Computed values

1. GeSiN$_{2}$ in R3m, No. 160, +1% biaxial strain parallel to (0001): PBE+D3(BJ) theoretical band gap E$_{g}$ 1.7 eV
2. HfSiO$_{4}$ in P2, No. 3: DFT-LDA theoretical band gap E$_{g}$ 4.6 eV [expt.: HfSiO4 (amorphous): band gap 6.0 eV]
3. clinocervantite (SbO$_{2}$): PW91 theoretical band gap E$_{g}$ 1.8 eV [expt.: SbO2 (Pna21): band gap 3.26 eV (powder, UV-vis absorption at room temperature)]
4. NaRbCO$_{3}$ in P3m1, No. 156, uniaxial strain ∥ [0001]: -1%: HSE06@PBE theoretical band gap E$_{g}$ 4.8 eV